Crystal	Symmetry	Case	experiment	Theory	Result
ZrGeO4	Cmmm	+0.8% biaxial strain in the (010) plane	unstrained ZrGeO4 (I41/a): volume 10.41 Å³/atom (diffraction)	SevenNet-0 (machine-learned potential)	atomic volume 11.7 Å3/atom
SrIn5	P6/mmm, #191	shear strain of +3.38% between the [11-20] and [0001] directions	-	DFT-r2SCAN	lowest q = 0 optical phonon frequency ν_opt (minus sign if imaginary) 39.40 cm^-1
Ni2Cu2Al	I4/mmm, #139	ε_biax = +2% in the (001) plane	-	OFR2	N(E) within ~0.2 eV of E_F 0.476 states/eV per atom
Cs2NaFeCl6 double perovskite	Fm-3m, #225	shear strain of +1.5% between the [001] and [110] directions	-	DFT-HSE06	lowest q = 0 optical phonon frequency ν_opt (minus sign if imaginary) 45.74 cm^-1